H4 Pd1 Rb2 in #139, (100) facet, 9.0 Å film by AM05 (remark: doubtful: it includes the strain energy of another functional's geometry) -> surface energy 0.23 J/m2
Hf3Cu6Ga5 in C2/m by optPBE-vdW -> density of states within about 0.4 eV of the Fermi level 0.416 states/eV per atom
La1 Mg1 Y1 in #107, (100) facet, 5.6 Å film by HSEsol -> work function 2.90 eV
Mg2LaSi2 in P4/mmm, Zn substituting for Si, 1 in 16 by DFT (r2SCAN) -> lattice constant a 4.315 Å, lattice constant c 5.853 Å, mean distance from the doped site to its nearest neighbour 2.328 Å, change in volume per atom 0.342 %
Al1 Au2 Ba1 Sn1 in #129, neutral tin-on-gold antisite (4-fold site), 30-atom cell by DFT (r2SCAN) (remark: doubtful: a label or description may not fit the structure that was computed) -> density of states within about 0.4 eV of the Fermi level 0.418 states/eV per atom
Sb2 Te3 in #164 by r2SCAN+D3(BJ) -> volume 33.3 Å³/atom; vs experimental value: Sb2 Te3 (R-3m): volume 31.97 Å³/atom (302 K, diffraction)
Ba1 Sr2 Zn4 in #71, (100) facet, 8.8 Å film by hybrid DFT (HSE06) (remark: doubtful: it includes the strain energy of another functional's geometry) -> surface energy 0.52 J/m2
Al1 Co3 Cu3 in #8 by DFT (PBEsol) -> calculated band gap 0.00 eV
Au1 Cu1 Si2 Y2 in #187, neutral silicon vacancy (next to 3 Au), 24-atom cell by DFT (r2SCAN) -> mean outward shift of the defect site's first shell of neighbours -0.055 Å, largest shift of a host atom 0.055 Å
NiAs-type TiSe, calcium replacing titanium, 1 in 18 by DFT (r2SCAN) -> substitution energy -0.42 eV
Hf6FeGe2 in P31m, neutral Hf vacancy (14-fold site), 27-atom cell by DFT (LDA) -> density of states within about 0.4 eV of the Fermi level 0.911 states/eV per atom
N2 Sc1 Zr1 in #123, (110) facet, 4.5 Å film by DFT (LDA) -> density of states within about 0.2 eV of the Fermi level 0.336 states/eV per atom
As5 In7 Sb2 in #8, neutral indium vacancy (site 4 of 7), 42-atom cell, from the pure elements by DFT (r2SCAN) (remark: doubtful) -> formation energy 2.38 eV
Cu2 Fe1 Pt1 in #119, silver replacing platinum, 1 in 8 by r2SCAN+rVV10 (remark: doubtful: it includes the strain energy of another functional's geometry) -> substitution energy 1.63 eV
Ba2Rh in P-3m1, (11-20) surface, 8.8 Å film by DFT (r2SCAN) -> work function 2.24 eV
C2 Hf3 N2 Ta1 in #65, neutral tantalum vacancy, 32-atom cell by vdW-DF3-opt1 -> density of states within about 0.4 eV of the Fermi level 0.208 states/eV per atom